With HSE06, we obtain for magnesium phosphide [Pn-3m, #224] a theoretical smallest direct gap of 1.870 eV. When Mg3P2 (Ia-3) is measured, the band gap is 1.6 eV (approximate value).
With HSE06@PBE, we obtain for ordered GaTe0.5Se0.5 [R3m, #160] (+2% biaxial strain in the (0001) plane) (remark: doubtful: the gap is so narrow that the bands may be crossed or inverted) a theoretical smallest direct gap of 0.103 eV. In experiments on GaTe0.5Se0.5 (alloy, monoclinic, C2/m), the band gap is 1.8 eV (nanostructure, photoluminescence).
With HSE06, we obtain for CsCu3S2 [P-3m1, #164] (-3% uniaxial strain along [1-100]) a theoretical smallest direct gap of 2.586 eV.
With AM05, we obtain for SnSi2Ge3 [I-4m2] a theoretical smallest direct gap of 0.291 eV.
Calculations on Y2C2N4O [C2/c] (-0.5% biaxial strain in the (001) plane) with HSE06@PBE yield a theoretical smallest direct gap of 4.979 eV.
With GLLB-SC, we obtain for S5SeSn2Ti [P3m1, #156] (+0.75% uniaxial strain along [0001]) a theoretical smallest direct gap of 0.779 eV.
Calculations on Al2GaN3 [P3m1, #156] with HSE06 yield a theoretical smallest direct gap of 4.449 eV. Experimentally, Al2GaN3 (alloy, P63mc) has a band gap of 4.87 eV (film, optical transmittance and reflectance).
With GW (G0W0@PBE), we obtain for HfS4Sn [P-3m1, #164] a theoretical smallest direct gap of 2.510 eV.